DFT results

formula & symmetry & case & method & remark & result & experimental value \\
\hline
ScZrRh₂ & Fm3̄m & - & r2SCAN & - & density of states within about 0.2 eV of the Fermi level 0.766 states/eV per atom; mean Fermi velocity 4.501 10⁵ m/s; Drude plasma energy (mean over directions) 5.663 eV; resistivity times mean free path, ρλ (mean over directions) 8.415 10⁻¹⁶ Ω m² & - \\
ordered BeZn₂STe₁.₅Se₀.₅ & C2 & - & r2SCAN+D3(BJ) & doubtful: it includes the strain energy of another functional's geometry & energy of mixing from BeZn2SSe2 and BeZn2STe2 in the Imm2 structure 7.937 meV/atom & - \\
CdHg3Te4 & I-42m & at 3 GPa & LDA & - & volume 32 Å³/atom & - \\
Mg₃Au₄Al & P4/mmm & - & mBEEF & - & density of states within about 0.2 eV of the Fermi level 0.275 states/eV per atom & - \\
PbSe & F-43m & - & LDA & - & volume 37 Å³/atom & PbSe (Fm-3m): volume 28.45 Å³/atom (120 K, diffraction) \\
Ba4SeS2Te & Pmmm & - & r2SCAN+D3(BJ)-ATM & without LO-TO splitting & highest zone-center phonon 198 cm-1 & - \\
Y₄Rh₃Pd & P4/mmm & - & PBEsol & - & volume 20 Å³/atom & - \\
BaRh₂GeAs & I4mm & +1.5% isotropic strain within the (001) plane & HISS+SOC & - & density of states within about 0.2 eV of the Fermi level 0.319 states/eV per atom; energy relative to the unstrained cell 5.530 meV/atom; mean in-plane stress, positive in tension 2.481 GPa & - \\
MgS (magnesium sulphide) & P4₂/mnm & at a pressure of 6 GPa & HSE06 & - & calculated band gap 4.0 eV & - \\
ordered ZnS₀.₂Se₀.₈ & R3m & - & r2SCAN-L & - & volume 22 Å³/atom & - \\
ordered TlOCl₀.₅I₀.₂₅Br₀.₂₅ & Fmm2 & - & SevenNet-0+D3(BJ) (machine-learned potential) & - & shear modulus (Hill average) 12.29 GPa; Young's modulus (Hill average) 32.08 GPa; highest zone-centre vibration of the computed cell 470.1 cm⁻¹; Poisson's ratio (Hill average) 0.305 & - \\
H₂GaCl₅ & P1 & - & rVV10 & without LO-TO splitting & highest zone-center phonon 2627 cm-1 & - \\
NbZn₂Mg & P4/mmm & - & optB86b-vdW & - & density of states within about 0.2 eV of the Fermi level 0.465 states/eV per atom; mean Fermi velocity 4.340 10⁵ m/s & - \\
Li₂PbGeS₄ & I4̄2m & - & HSE06 & - & calculated band gap 3.0 eV & band gap 2.41 eV \\
CuAl₂ (copper dialuminide) & Immm & - & PBEsol & without LO-TO splitting & highest zone-center phonon 335 cm-1 & - \\
TaAs (tantalum monoarsenide) & R3m & - & LAK & - & density of states within about 0.2 eV of the Fermi level 0.436 states/eV per atom; mean Fermi velocity 3.163 10⁵ m/s & - \\
Y₂CuPd & Fm3̄m & - & MS2 & - & volume 21 Å³/atom & - \\
SnTiPtSe₆ & R3 & - & rVV10 & - & volume 24 Å³/atom & - \\
CaNi₄O₈ & R3̄m & - & SevenNet-l3i5 (machine-learned potential) & - & volume 12 Å³/atom & - \\
AuNi5 & Cmmm & - & PBEsol & - & density of states within about 0.4 eV of the Fermi level 1.510 states/eV per atom; spin polarisation near the Fermi level -61.76 %; largest spin moment on one atom 0.604 μB & - \\
Ba2AuCu & R3m & - & r2SCAN & - & lattice constant a 4.616 Å; lattice constant c 24.92 Å; density 5.797 g/cm³; mean distance to the nearest neighbour 3.016 Å; shortest distance from Au to its first shell of neighbours 2.665 Å; longest distance from Au to its first shell of neighbours 2.665 Å & - \\
CdZn₂S₃ & I4̄m2 & +1.5% isotropic strain within the (001) plane & evGW0@r2SCAN & - & calculated band gap 3.0 eV & - \\
InGa2As3 & I-4m2 & - & HSE06 & - & calculated band gap 0.8 eV & - \\
Nb4CN3 & P-3m1 & - & HSE06 & - & calculated band gap 0.0 eV & - \\
Cu3Au-type PtCu₃ & - & +3% [110] uniaxial strain, lateral dimensions fixed & MEAM (force field) & without LO-TO splitting & highest zone-center phonon 188 cm-1 & - \\
ordered PtSi₀.₅Ge₁.₅ & P3m1 & in the Sn₂SiGe₃ lattice & PBEsol & - & calculated band gap 0.0 eV & - \\
Zr₂TiCu₂In₃ & Amm2 & - & BLYP & - & density of states within about 0.2 eV of the Fermi level 0.766 states/eV per atom; spin polarisation near the Fermi level -14.35 %; largest spin moment on one atom 0.377 μB & - \\
PbGe4S2Se3 & R3m & - & HSE03 & - & calculated band gap 0.3 eV & - \\
BeCuAgGeS₄ & I4̄ & - & r2SCAN & - & hole mass (harmonic mean over directions) 0.443 m_e & - \\
Ag₂AuGaF₆ & C2/m & - & r2SCAN & - & hole mass (harmonic mean over directions) 2.426 m_e & - \\
ZrRuZn₂ & P4/mmm & in the ZrRuAu₂ lattice & PBEsol & doubtful & mean Fermi velocity 4.245 10⁵ m/s & - \\
CdMg2SeTe2 & I-4m2 & - & PBEsol & - & elastic Debye temperature 185.1 K & - \\